First-principles data

formula; space group; theory; result; experiment
rhombohedral rhodium(III) fluoride; R-3c, rhombohedral; DFT-r2SCAN; "dE_g/dP 35.4 meV/GPa; calculated dE_g/d ln V -2.36 eV; calculated logarithmic volume derivative of the minimum direct bandgap -3.14 eV; bulk modulus 66.8 GPa"; -
tetragonal Ta2MoO6; P4_2/mnm, tetragonal; r²SCAN+U; "dE_g/dP -0.7 meV/GPa; calculated dE_g/d ln V 0.17 eV; calculated logarithmic volume derivative of the minimum direct bandgap -0.50 eV; logarithmic derivative of the magnetic moment with respect to volume 0.21; bulk modulus 227 GPa"; -
Pb6MoO6(BO3)2; Cmcm; r²SCAN+rVV10; "dE_g/dP -109 meV/GPa; calculated dE_g/d ln V 4.87 eV; calculated logarithmic volume derivative of the minimum direct bandgap 4.87 eV; bulk modulus 44.6 GPa"; -
CsCdPO4; P21; DFT-r2SCAN; "dE_g/dP 38.8 meV/GPa; calculated dE_g/d ln V -1.07 eV; calculated logarithmic volume derivative of the minimum direct bandgap -1.56 eV; bulk modulus 27.7 GPa"; -
mullite-type Bi2Ga4O9; -; DFT-r2SCAN; "dE_g/dP -16.6 meV/GPa; calculated dE_g/d ln V 1.70 eV; calculated logarithmic volume derivative of the minimum direct bandgap 2.41 eV; bulk modulus 103 GPa"; bulk modulus = 102 GPa (synchrotron powder XRD in diamond anvil cell)
MgFeGeO4; Imma; r²SCAN+U; "dE_g/dP 17.9 meV/GPa; calculated dE_g/d ln V -3.24 eV; calculated logarithmic volume derivative of the minimum direct bandgap -3.24 eV; logarithmic derivative of the magnetic moment with respect to volume 0.09; bulk modulus 181 GPa"; -
trigonal Cu2FeF9; P-3m1, trigonal; r²SCAN+U; "dE_g/dP 19.4 meV/GPa; calculated dE_g/d ln V -2.25 eV; calculated logarithmic volume derivative of the minimum direct bandgap -2.26 eV; logarithmic derivative of the magnetic moment with respect to volume 0.09; bulk modulus 116 GPa"; -
cubic Rb2KRhH6; Fm-3m, cubic; DFT-r2SCAN; "dE_g/dP 92.2 meV/GPa; calculated dE_g/d ln V -2.44 eV; calculated logarithmic volume derivative of the minimum direct bandgap -2.61 eV; bulk modulus 26.5 GPa"; -
MgCoMn3O8; C2/m; r²SCAN+U; "dE_g/dP -3.6 meV/GPa; calculated dE_g/d ln V 0.40 eV; calculated logarithmic volume derivative of the minimum direct bandgap 0.40 eV; logarithmic derivative of the magnetic moment with respect to volume 0.33; bulk modulus 111 GPa"; -
Ba2MnSe2F2; P-4m2; DFT-r2SCAN; "dE_g/dP 4.2 meV/GPa; calculated dE_g/d ln V -0.21 eV; calculated logarithmic volume derivative of the minimum direct bandgap 0.31 eV; logarithmic derivative of the magnetic moment with respect to volume 0.19; bulk modulus 49.6 GPa"; -
Mn2P5O16; P2/c; r²SCAN+U; "dE_g/dP 9.5 meV/GPa; calculated dE_g/d ln V -0.46 eV; calculated logarithmic volume derivative of the minimum direct bandgap -0.46 eV; logarithmic derivative of the magnetic moment with respect to volume 0.17; bulk modulus 49.0 GPa"; -
hexagonal perovskite Ba3MgRu2O9; -; DFT-r2SCAN; "dE_g/dP -8.3 meV/GPa; calculated dE_g/d ln V 0.98 eV; calculated logarithmic volume derivative of the minimum direct bandgap 0.98 eV; logarithmic derivative of the magnetic moment with respect to volume 0.25; bulk modulus 118 GPa"; -
orthorhombic Ba2MgBi2; Ibam, orthorhombic; r²SCAN+rVV10; "dE_g/dP -46.6 meV/GPa; calculated dE_g/d ln V 1.46 eV; calculated logarithmic volume derivative of the minimum direct bandgap 1.46 eV; bulk modulus 31.4 GPa"; -
SrAlF5; P21/c; DFT-r2SCAN; "dE_g/dP 88.8 meV/GPa; calculated dE_g/d ln V -6.27 eV; calculated logarithmic volume derivative of the minimum direct bandgap -6.30 eV; bulk modulus 70.6 GPa"; -
tetragonal Zn2AuInS4; I-42m, tetragonal; DFT-r2SCAN; "dE_g/dP 41.7 meV/GPa; calculated dE_g/d ln V -3.07 eV; calculated logarithmic volume derivative of the minimum direct bandgap -3.07 eV; bulk modulus 73.7 GPa"; -
orthorhombic iodine dioxide fluoride; P2_12_12_1, orthorhombic; r²SCAN+rVV10; "dE_g/dP -40.5 meV/GPa; calculated dE_g/d ln V 1.12 eV; calculated logarithmic volume derivative of the minimum direct bandgap 1.09 eV; bulk modulus 27.7 GPa"; -
orthorhombic NaIn3S5; Pbam, orthorhombic; DFT-r2SCAN; "dE_g/dP 58.4 meV/GPa; calculated dE_g/d ln V -3.33 eV; calculated logarithmic volume derivative of the minimum direct bandgap -3.73 eV; bulk modulus 57.0 GPa"; -
tetragonal SrAgInF6; P4_2nm, tetragonal; DFT-r2SCAN; "dE_g/dP -54.8 meV/GPa; calculated dE_g/d ln V 3.30 eV; calculated logarithmic volume derivative of the minimum direct bandgap 3.17 eV; bulk modulus 60.3 GPa"; -
monoclinic SrZnV2O7; P2_1/c, monoclinic; DFT-r2SCAN; "dE_g/dP 11.8 meV/GPa; calculated dE_g/d ln V -0.98 eV; calculated logarithmic volume derivative of the minimum direct bandgap -1.09 eV; bulk modulus 82.6 GPa"; -
rhombohedral Zn2CrV3O8; R-3, rhombohedral; r²SCAN+U; "dE_g/dP -8.7 meV/GPa; calculated dE_g/d ln V 1.66 eV; calculated logarithmic volume derivative of the minimum direct bandgap 1.40 eV; logarithmic derivative of the magnetic moment with respect to volume 0.21; bulk modulus 192 GPa"; -
CaLa2Cu2O6; I4/mmm; DFT-r2SCAN; "dE_g/dP 0.4 meV/GPa; calculated dE_g/d ln V -0.05 eV; calculated logarithmic volume derivative of the minimum direct bandgap -0.38 eV; logarithmic derivative of the magnetic moment with respect to volume 0.39; bulk modulus 147 GPa"; -
LiGaSe2; Pna21; DFT-r2SCAN; "dE_g/dP 86.9 meV/GPa; calculated dE_g/d ln V -3.36 eV; calculated logarithmic volume derivative of the minimum direct bandgap -3.36 eV; bulk modulus 38.7 GPa"; -
orthorhombic SrLaO2I; Cmcm, orthorhombic; r²SCAN+rVV10; "dE_g/dP -50.9 meV/GPa; calculated dE_g/d ln V 1.90 eV; calculated logarithmic volume derivative of the minimum direct bandgap 1.94 eV; bulk modulus 37.3 GPa"; -
triclinic Cu2WO4; P-1, triclinic; DFT-r2SCAN; "dE_g/dP -19.6 meV/GPa; calculated dE_g/d ln V 0.88 eV; calculated logarithmic volume derivative of the minimum direct bandgap 0.80 eV; bulk modulus 45.0 GPa"; -
monoclinic Ba2BiSbO6; -; DFT-r2SCAN; "dE_g/dP 18.1 meV/GPa; calculated dE_g/d ln V -2.40 eV; calculated logarithmic volume derivative of the minimum direct bandgap -3.78 eV; bulk modulus 132 GPa"; -
CH4O2N2; P212121; r²SCAN+rVV10; "dE_g/dP -51.4 meV/GPa; calculated dE_g/d ln V 1.61 eV; calculated logarithmic volume derivative of the minimum direct bandgap 1.51 eV; bulk modulus 31.3 GPa"; -
monoclinic PbMn(PO4)2; C2/m, monoclinic; r²SCAN+U; "dE_g/dP 52.5 meV/GPa; calculated dE_g/d ln V -3.88 eV; calculated logarithmic volume derivative of the minimum direct bandgap -3.30 eV; logarithmic derivative of the magnetic moment with respect to volume 0.25; bulk modulus 74.1 GPa"; -
kieserite-type CoSO4·H2O; -; r²SCAN+U; "dE_g/dP 4.5 meV/GPa; calculated dE_g/d ln V -0.25 eV; calculated logarithmic volume derivative of the minimum direct bandgap -0.25 eV; logarithmic derivative of the magnetic moment with respect to volume 0.01; bulk modulus 56.0 GPa"; bulk modulus = 53 GPa (single crystal, 295 K, single-crystal XRD in a diamond anvil cell)
CuFeO3; R-3; r²SCAN+U; "dE_g/dP 3.3 meV/GPa; calculated dE_g/d ln V -0.69 eV; calculated logarithmic volume derivative of the minimum direct bandgap -0.79 eV; logarithmic derivative of the magnetic moment with respect to volume 0.18; bulk modulus 209 GPa"; -
rhombohedral ZnGaAsS; R3m, rhombohedral; DFT-r2SCAN; "dE_g/dP 66.4 meV/GPa; calculated dE_g/d ln V -4.90 eV; calculated logarithmic volume derivative of the minimum direct bandgap -4.90 eV; bulk modulus 73.8 GPa"; -
SrYAgSe3; P21/m; r²SCAN+rVV10; "dE_g/dP -39.4 meV/GPa; calculated dE_g/d ln V 1.92 eV; calculated logarithmic volume derivative of the minimum direct bandgap 1.51 eV; bulk modulus 48.7 GPa"; -
trigonal Mg2ZnSb2; P3m1, trigonal; DFT-r2SCAN; "dE_g/dP 16.8 meV/GPa; calculated dE_g/d ln V -0.82 eV; calculated logarithmic volume derivative of the minimum direct bandgap -3.45 eV; bulk modulus 48.8 GPa"; -